Computed values

hexagonal InScS2 (#194), (0001)-plane biaxial strain: -3% / DFT (r2SCAN) / lowest optical phonon at the zone centre (negative if imaginary) 29.98 cm⁻¹
tetragonal Zn2Sr3K (#99) / DFT (PBEsol) / resistivity times mean free path, ρλ (in the basal plane) 18.74 10⁻¹⁶ Ω m² / resistivity times mean free path, ρλ (along c) 31.62 10⁻¹⁶ Ω m² / Poisson's ratio (Hill average) 0.226 / longitudinal speed of sound in a polycrystal 2.946 km/s / transverse speed of sound in a polycrystal 1.752 km/s / elastic Debye temperature 172.6 K
Mn2GeSe4 (Cmmm) / DFT (r2SCAN) (remark: not the ground state) / net magnetic moment 0.00 μB/atom
orthorhombic Zn4MgSeTe4 (#44) / B3PW91 / computed band gap 2.52 eV
trigonal ScKS2 (#164) / DFT (PBEsol) / formation energy -1.77 eV/atom
rhombohedral Ge4SSeTe2 (#166), at 1.5 GPa / DFT (r2SCAN) / lowest optical phonon at the zone centre (negative if imaginary) -128.2 cm⁻¹
tetragonal SrLiP (#129) / DFT (LDA) / volume 20.3 Å³/atom
MgZn2O3 (I-4m2), +1% biaxial strain in the (001) plane / DFT (r2SCAN) / computed smallest direct gap 1.970 eV; vs experiment: MgZn2O3 (alloy, P63mc): band gap = 3.99 eV (film, optical transmission)
tetragonal AlMnW (#107), fixed CrMnAl cell / DFT (LDA) / density of states within about 0.2 eV of the Fermi level 0.380 states/eV per atom / mean Fermi velocity 3.956 10⁵ m/s
monoclinic Pt3S4TeSe (#8) / HISS / computed band gap 0.79 eV
YPt4CuGa2 (P4/mmm) / DFT (PBEsol) / bulk modulus 180 GPa
rhombohedral ZrAg2Cl6 (#148), (0001)-plane biaxial strain: +1% / PET-MAD-S 1.6+D3(BJ) (machine-learned potential) (remark: without LO-TO splitting) / highest zone-center phonon frequency 320 cm-1
monoclinic Ga4CdZnO8 (#12) / hybrid DFT (HSE06) / computed band gap 2.73 eV
rhombohedral Mg5HgS4Te2 (#146) / PET-MAD-S 1.6+D3(BJ) (machine-learned potential) / shear modulus (Hill average) 17.61 GPa / Young's modulus (Hill average) 47.17 GPa / elastic constant C11 74.88 GPa / elastic constant C12 38.83 GPa / elastic constant C13 34.29 GPa / elastic constant C33 76.15 GPa
orthorhombic RhCo (#38), fixed FeCo cell / HSE12 (remark: doubtful: it relaxed to a cell whose proportions differ from the given one's by over 8%) / density of states within about 0.2 eV of the Fermi level 0.237 states/eV per atom / spin polarisation near the Fermi level -31.07 % / largest spin moment on one atom 2.439 μB
rhombohedral Al5N2AsSb2 (#160) / DFT (r2SCAN) / formation energy -0.32 eV/atom
monoclinic lead hafnate (#8) / RS-DDH / computed band gap 3.89 eV; vs experiment: PbHfO3 (perovskite, Pbam): band gap = 3.4 eV (optical measurement)
CsCl-type CuY / DFT (PBEsol) / density of states within about 0.4 eV of the Fermi level 0.718 states/eV per atom / shear modulus (Hill average) 36.97 GPa / Young's modulus (Hill average) 95.85 GPa / elastic constant C11 122.0 GPa / elastic constant C12 56.60 GPa / elastic constant C44 40.14 GPa; vs experiment: C11 = 113.4 GPa (300 K, experiment quoted from Morris et al. 2004), C12 = 48.4 GPa (300 K, experiment quoted from Morris et al. 2004), C44 = 31.9 GPa
CuC4N2H4Cl2 (C2/m), at 3 GPa / r2SCAN+D3(BJ) / largest spin moment on one atom 0.606 μB
cubic Ir6Y2B (#225) / optB86b-vdW (remark: doubtful: it includes the strain energy of another functional's geometry) / formation energy -0.67 eV/atom
tetragonal NbSr2O4 (#139), +2% uniaxial deformation along [110] / HSEsol / volume 14.2 Å³/atom
orthorhombic ordered AlSb0.25P0.75 (#38) / DFT (LDA) (remark: doubtful: it includes the strain energy of another functional's geometry) / formation energy -0.42 eV/atom
orthorhombic Al4GeHfO10 (#38) / DFT (PBEsol) / static dielectric constant 14.7
cubic calcium fluoride, ε = +1.5% along [110], all other strain components zero / DFT (LDA) / computed band gap 6.84 eV; vs experiment: unstrained CaF2 (Fm-3m): band gap = 12.0 eV (298 K)